Computed values

Calculations on a neutral Al interstitial (Al_i) in zinc-blende AlP (space group No. 216) (32-atom simulation cell) with HSE03 yield a calculated widest gap near the Fermi level of 1.859 eV and a calculated gap between filled and empty levels of 0.000 eV. In experiments on undoped AlP (F-43m), the band gap is 2.45 eV (300 K, indirect absorption edge).
Calculations on Br substituting for Se (BrSe) in HfSeTe (space group No. 156) (site fraction 1/9) with MACE-MPA-0 (machine-learned potential) (remark: doubtful: it includes the strain energy of another functional's geometry) yield a substitution energy of -0.01 eV.